First-principles data

Measurements on unstrained O2Si (quartz, P3121) find a band gap of 9.0 eV (approximate). HSE06@PBE predicts that alpha-quartz O2Si in No. 154 ((0001) biaxial strain, ε = +2%) has a theoretical band gap of 7.56 eV.

DFT (PBEsol) gives BF2NaO3Zn2 in No. 167 (external pressure of 5 GPa) a ΔH relative to R32 of 0.020 meV atom⁻¹.

DFT (PBE) gives InGaN2 in P3m1 a mean atomic volume of 13.8 Å³ per atom.

TPSS predicts that the Ag-Mn-Sn compound Ag2MnSn in No. 225 (using the Ni2MnSn cell parameters) has a density of states N(E) averaged over approximately EF ± 0.2 eV of 0.393 states/eV per atom, a mean magnitude of the group velocity on the Fermi surface of 6.278 10⁵ m/s, a spin polarization P close to the Fermi level of -36.20 % and a largest single-site spin moment (m_max) of 3.407 μ_B.

r2SCAN meta-GGA predicts that the Co-Cu-Al compound Co3Cu3Al2 in No. 69 has a net magnetization of 0.44 μB per atom.

r2SCAN meta-GGA predicts that TaNb3P4 in Pmm2 (+2.4% biaxial strain in the (010) plane, other dimensions held) has an average in-plane normal stress (+ tensile, − compressive) of 9.609 GPa.

PBE+D3(BJ) gives GaVTe4 (gallium vanadium telluride) in No. 10 (uniaxial [001] strain of -1.5%, laterally clamped) a density of states N(E) averaged over approximately EF ± 0.4 eV of 0.589 states/eV per atom and a largest single-site spin moment (m_max) of 1.106 μ_B.

DFT (PBEsol) gives cubic BaO3Ti ((001) biaxial strain, ε = +2.4%) an E_strain of 14.40 meV atom⁻¹ and an average in-plane normal stress (+ tensile, − compressive) of 7.407 GPa.

TPSS gives MoWTe4 (molybdenum tungsten telluride) in No. 187 (remark: doubtful) a direction-averaged hole mass mh (harmonic mean) of 1.399 m₀.

r2SCAN meta-GGA gives Cd4HgTe5 (cadmium mercury telluride) in No. 44 (uniaxial [100] strain of +1.5%, laterally clamped) an average electron effective mass of 0.06 m₀.

r2SCAN meta-GGA gives GeSi3W2 in No. 38 ((100) biaxial strain, ε = -3%) (remark: doubtful) a density of states N(E) averaged over approximately EF ± 0.2 eV of 0.073 states/eV per atom.

r2SCAN meta-GGA gives SrLu2Mn2O7 (strontium lutetium manganese oxide) in No. 12 a largest single-site spin moment (m_max) of 3.790 μ_B.

HSE06@PBE gives N2SiZn in No. 160 ((0001) in-plane biaxial strain of +1.6%, no out-of-plane cell relaxation) a theoretical smallest direct gap of 2.001 eV.

DFT (PBEsol) predicts that Ga2SeTe in No. 166 has a density of states N(E) averaged over approximately EF ± 0.2 eV of 0.400 states/eV per atom.

r2SCAN+rVV10 predicts that vacancy-ordered double perovskite Br6K2Sn in No. 225 (remark: doubtful) has a direction-averaged hole mass mh (harmonic mean) of 1.233 m₀.

PET-OMAD-S (machine-learned potential) gives the Hf-Zr compound HfZr in No. 65 a formation energy of 0.09 eV/atom.

revTPSS gives TiPtS4 (titanium platinum sulfide) in No. 10 (remark: doubtful: the gap is so narrow that the bands may be inverted) an average electron effective mass of 0.42 m₀.

PET-OMat-S (machine-learned potential) gives Ca2TiMnO6 (calcium titanium manganese oxide) in No. 123 (remark: not the ground state) a mean atomic volume of 11.4 Å³ per atom.

DFT (PBEsol) gives the Fe-Pt-Pd compound FePtPd6 in No. 63 a net magnetization of 0.64 μB per atom.

LDA (VWN) gives Ta4WC5 (tantalum tungsten carbide) in No. 87 a density of states N(E) averaged over approximately EF ± 0.2 eV of 0.350 states/eV per atom.

PW91 predicts that Ag in Fm-3m has a density of states N(E) averaged over approximately EF ± 0.2 eV of 0.261 states/eV per atom and a mean magnitude of the group velocity on the Fermi surface of 14.27 10⁵ m/s.

SCAN predicts that In3GaN4 in P3m1 has a formation energy of -0.17 eV/atom.

MACE-MPA-0 (machine-learned potential) predicts that GaNbC2 (gallium niobium carbide) in No. 160 has a formation energy of 0.37 eV/atom.

Experimentally, Li2AgSn (F-43m) at ambient pressure has a = 6.552 Å (Li2EX series). DFT (PBEsol) predicts that Li2AgSn in F-43m (at 5 GPa) has a cell parameter a of 6.327 Å, a calculated density of 6.305 g/cm^3, a mean nearest-neighbour distance of 2.740 Å, a min. Ag–1NN distance of 2.740 Å, a distance from silver to the furthest atom in its first coordination sphere of 2.740 Å and a relative change in volume ΔV/V0 of -7.320 %.